First-principles data

Compound	Symmetry	System	experiment	Method	Remark	Result
ZrWS2Te2	P3m1	-	-	rVV10	-	frequency of the lowest Γ-point optical mode (negative values denote imaginary frequencies) 20.43 cm-1
In<sub>3</sub>Al<sub>3</sub>P<sub>2</sub>As<sub>4</sub>	P3m1, No. 156	-	-	HSE06 hybrid DFT	-	frequency of the lowest Γ-point optical mode (negative values denote imaginary frequencies) 34.39 cm-1
ordered AlP<sub>0.625</sub>Sb<sub>0.375</sub>	Pm, No. 6	-	-	DFT (PBEsol)	-	frequency of the lowest Γ-point optical mode (negative values denote imaginary frequencies) 32.75 cm-1
RbLiCu<sub>2</sub>Br<sub>4</sub>	I222, No. 23	-	-	r2SCAN meta-GGA	-	frequency of the lowest Γ-point optical mode (negative values denote imaginary frequencies) 27.17 cm-1
ordered Na<sub>0.5</sub>Li<sub>1.5</sub>O	P-4m2, No. 115	-	-	PET-MAD-S 1.6+D3(BJ) (machine-learned potential)	-	frequency of the lowest Γ-point optical mode (negative values denote imaginary frequencies) 137.5 cm-1
ordered AlAs<sub>0.5</sub>Sb<sub>0.5</sub>	I-42d, No. 122	-	-	DFT (PBEsol)	-	frequency of the lowest Γ-point optical mode (negative values denote imaginary frequencies) 72.50 cm-1
MoPtS2Se2	P-6m2	-	-	BEEF-vdW	doubtful: it relaxed to a cell whose proportions differ from the given one's by over 8%	frequency of the lowest Γ-point optical mode (negative values denote imaginary frequencies) -53.45 cm-1
K2AcSbS4	P2/m	-	-	DFT (PBEsol)	-	frequency of the lowest Γ-point optical mode (negative values denote imaginary frequencies) -81.17 cm-1; ⟨ε<sub>∞</sub>⟩ 6.267; directionally averaged long-wavelength refractive index 2.503
GaAl<sub>3</sub>N<sub>3</sub>P	Cm, No. 8	+1.5% biaxial strain in the (010) plane	-	DFT (PBEsol)	-	frequency of the lowest Γ-point optical mode (negative values denote imaginary frequencies) 134.5 cm-1
La<sub>2</sub>Zn<sub>2</sub>AsSbO<sub>2</sub>	P4mm, No. 99	+2.4% biaxial strain in the (001) plane, other dimensions held	-	r2SCAN meta-GGA	-	frequency of the lowest Γ-point optical mode (negative values denote imaginary frequencies) 44.35 cm-1
Si<sub>2</sub>Cl	R-3m, No. 166	-	-	rev-vdW-DF2	-	frequency of the lowest Γ-point optical mode (negative values denote imaginary frequencies) 69.85 cm-1; lattice thermal conductivity at 300 K, averaged over x, y and z 9.428 W/m-K; κ<sub>L</sub> (⊥ c, 300 K) 13.67 W/m-K; average κ<sub>L</sub> at 300 K (isotopically pure) 9.714 W/m-K
TaMo<sub>5</sub>	Cmmm, No. 65	at 15 GPa	-	HSE06 hybrid DFT	-	frequency of the lowest Γ-point optical mode (negative values denote imaginary frequencies) 176.6 cm-1
M'-LuTaO<sub>4</sub>	-	-1.2% biaxial strain in the (100) plane	unstrained LuTaO4 (M'-type fergusonite, P2/a, P2/c): electronic permittivity 4.18 (ceramic, 300 K, infrared reflectivity fit)	DFT (PBEsol)	-	frequency of the lowest Γ-point optical mode (negative values denote imaginary frequencies) 104.9 cm-1; ⟨ε<sub>∞</sub>⟩ 4.849; directionally averaged long-wavelength refractive index 2.202
InGa<sub>3</sub>Al<sub>2</sub>N<sub>6</sub>	C222, No. 21	-	-	PET-OMAD-S+D3(BJ) (machine-learned potential)	-	frequency of the lowest Γ-point optical mode (negative values denote imaginary frequencies) 137.3 cm-1; lattice thermal conductivity at 300 K, averaged over x, y and z 58.42 W/m-K; average κ<sub>L</sub> at 300 K (isotopically pure) 60.49 W/m-K
VCu<sub>3</sub>	Pm-3m, No. 221	-	-	r2SCAN meta-GGA	-	frequency of the lowest Γ-point optical mode (negative values denote imaginary frequencies) 164.4 cm-1
TiAlO3	R-3	-	-	DFT (PBEsol)	-	frequency of the lowest Γ-point optical mode (negative values denote imaginary frequencies) 56.24 cm-1
MgSe	P4<sub>2</sub>/mnm, No. 136	at 1.5 GPa	-	r2SCAN meta-GGA	-	frequency of the lowest Γ-point optical mode (negative values denote imaginary frequencies) 13.16 cm-1
BaSrBi2O2S3	Cm	-	-	HSE06 hybrid DFT	-	frequency of the lowest Γ-point optical mode (negative values denote imaginary frequencies) 37.80 cm-1
MgCd<sub>2</sub>HgS<sub>4</sub>	I-42m, No. 121	-	-	r2SCAN meta-GGA	-	frequency of the lowest Γ-point optical mode (negative values denote imaginary frequencies) 41.86 cm-1; κ<sub>L</sub> (⊥ c, 300 K) 2.739 W/m-K
SrCuSbF	P4/nmm, No. 129	-	-	HSE06 hybrid DFT	-	frequency of the lowest Γ-point optical mode (negative values denote imaginary frequencies) 68.56 cm-1
TaRuCoZn	F-43m, No. 216	-	-	HISS	-	frequency of the lowest Γ-point optical mode (negative values denote imaginary frequencies) 188.1 cm-1
Ti<sub>3</sub>GaB	Pm-3m, No. 221	-	-	r2SCAN meta-GGA	-	frequency of the lowest Γ-point optical mode (negative values denote imaginary frequencies) 151.6 cm-1
CuO	P4<sub>2</sub>/mmc, No. 131	+3% biaxial strain in the (100) plane	-	HSE06 hybrid DFT	-	frequency of the lowest Γ-point optical mode (negative values denote imaginary frequencies) 162.4 cm-1
alpha-GeS	-	+4.5% shear strain between [010] and [100]	-	optB88-vdW	-	frequency of the lowest Γ-point optical mode (negative values denote imaginary frequencies) 38.05 cm-1
WC-type NbN	P-6m2	+4.5% shear strain between [11-20] and [1-100]	-	r2SCAN meta-GGA	-	frequency of the lowest Γ-point optical mode (negative values denote imaginary frequencies) 512.5 cm-1
Na<sub>2</sub>O	Pnma, No. 62	-	-	DFT (PBEsol)	-	frequency of the lowest Γ-point optical mode (negative values denote imaginary frequencies) 90.17 cm-1; lattice thermal conductivity at 300 K, averaged over x, y and z 1.743 W/m-K; average κ<sub>L</sub> at 300 K (isotopically pure) 1.744 W/m-K
tetragonal Rb4OBrI	I4mm, #107	same cell size and shape as K4OBrI	-	DFT (PBEsol)	-	frequency of the lowest Γ-point optical mode (negative values denote imaginary frequencies) 33.26 cm-1
Ga<sub>8</sub>PAs<sub>3</sub>Sb<sub>4</sub>	R3m, No. 160	-	-	r2SCAN meta-GGA	-	frequency of the lowest Γ-point optical mode (negative values denote imaginary frequencies) 28.10 cm-1; lattice thermal conductivity at 300 K, averaged over x, y and z 17.58 W/m-K; κ<sub>L</sub> (⊥ c, 300 K) 20.18 W/m-K; lattice thermal conductivity parallel to c (300 K) 12.39 W/m-K; average κ<sub>L</sub> at 300 K (isotopically pure) 17.93 W/m-K
InAl<sub>4</sub>P<sub>4</sub>As	R3m, No. 160	-	-	PET-OMat-S (machine-learned potential)	-	frequency of the lowest Γ-point optical mode (negative values denote imaginary frequencies) 48.95 cm-1
Al<sub>3</sub>GaP<sub>2</sub>As<sub>2</sub>	Amm2, No. 38	-	-	r2SCAN+D3(BJ)	-	frequency of the lowest Γ-point optical mode (negative values denote imaginary frequencies) 80.18 cm-1; ⟨ε<sub>∞</sub>⟩ 8.320; directionally averaged long-wavelength refractive index 2.885
ordered Ge<sub>0.75</sub>Sn<sub>0.25</sub>Te	I-42m, No. 121	on the lattice of Cd3SnTe4	-	DFT (PBEsol)	-	frequency of the lowest Γ-point optical mode (negative values denote imaginary frequencies) -48.88 cm-1
CaAl<sub>2</sub>S<sub>4</sub>	R-3m, No. 166	-	-	PBEsol+D3(BJ)	-	frequency of the lowest Γ-point optical mode (negative values denote imaginary frequencies) 54.41 cm-1